formula & space group & method & remark & result & measured \\
\hline
RbFeMo$_2$O$_8$ (rubidium iron molybdate) & P$\bar{3}$m1, No. 164 & PBE+D3 & D3 may have made this false & mean atomic volume 18.2 Å³/atom & - \\
rock-salt uranium(III) nitride & - & r2SCAN+D3 & in its own antiferromagnetic order & magnetic moment 0.00 μ_B/atom & - \\
rutile tin(IV) oxide & P4$_2$/mnm, No. 136 & optB86b-vdW & - & longitudinal wave velocity v$_l$ 6.66 km/s; transverse acoustic velocity 3.57 km/s; Debye temperature 499 K & longitudinal speed of sound 6.95 km/s (cassiterite), transverse speed of sound 3.4 km/s (cassiterite), Debye temperature 563 K (rutile) \\
MAX-phase Ti$_2$GeC & - & RPBE & - & a-axis lattice constant 3.109 Å; lattice parameter c 13.120 Å & a = 3.078 Å (powder) \\